Calculated properties

crystal  space group  case  method  remark  result  measured
tetragonal Ta2Rh2In  I4/mmm, no. 139  -  DFT-HSE06  -  theoretical bandgap 0.00 eV  -
tetragonal ScCuAl2  P4/mmm, no. 123  -  DFT-HSE06  -  D(E) averaged from about 0.2 eV below to about 0.2 eV above EF 0.425 states/eV per atom; average vF 6.917 10⁵ m/s; polycrystalline shear modulus in the Voigt-Reuss-Hill approximation 63.66 GPa; Young's modulus (Voigt–Reuss–Hill average) 154.9 GPa; elastic stiffness coefficient c11 157.3 GPa; elastic stiffness coefficient c12 57.29 GPa  -
Li2BaAsP  I4mm  -  DFT-r2SCAN  -  cell volume per atom 21.0 Å³ per atom  -
cubic Li9NTe3  Pm-3m, no. 221  -  TASK  -  conduction-band effective mass 0.32 m₀  -
L12 PtNi3  -  biaxial ε∥ = +1%, (001) plane  DFT-r2SCAN  -  theoretical bandgap 0.00 eV  -
monoclinic In3GaSe3S  Cm, no. 8  -  r²SCAN+D3(BJ)  -  cell volume per atom 27.5 Å³ per atom  -
rhombohedral PdSnTe2  R-3m, no. 166  -  DFT-HSE06  -  formation energy -0.31 eV/atom  -
tetragonal RhPd3  I4/mmm, no. 139  -  DFT (LDA)  -  magnetic moment per atom 0.00 μ_B/atom  -
cubic Mg4LaY  F-43m, no. 216  biaxial ε∥ = -4.5%, (110) plane  r²SCAN+rVV10  -  theoretical bandgap 0.00 eV  -
trigonal SrCaCu2As2  P-3m1, no. 164  -  DFT-PBEsol  -  B0 68 GPa  -
orthorhombic Ag2O3  Fdd2, no. 43  biaxial ε∥ = -2%, (100) plane  DFT-PBEsol  -  cell volume per atom 12.1 Å³ per atom  unstrained Ag2O3 (Fdd2): volume 12.36 Å³/atom (diffraction)
hexagonal Ti4Ni3  P6/mmm, no. 191  -  vdW-DF3-opt1  -  cell volume per atom 13.3 Å³ per atom  -
monoclinic Zn3CdO2S2  C2, no. 5  biaxial ε∥ = +2%, (001) plane  evGW@r²SCAN  -  theoretical lowest direct bandgap 2.502 eV  -
Cs2KNb3O9  P3m1  -  DFT-PBEsol  doubtful: the cell and its end members may not have kept one structure  ΔH_mix relative to KNbO3 (R3m) and CsNbO3 (R3m) 15.27 meV/atom  -
rhombohedral Ge3Si11  R3m, no. 160  under uniaxial strain of +2.4% in the [1-100] direction, other dimensions fixed  PET-OMat-S (machine-learned potential)  -  lowest optical-branch frequency at the BZ center (negative for an imaginary mode) 53.31 cm⁻¹  -
trigonal In4NP2Sb  P3m1, no. 156  -  DFT-HSE06  -  lowest optical-branch frequency at the BZ center (negative for an imaginary mode) 32.48 cm⁻¹  -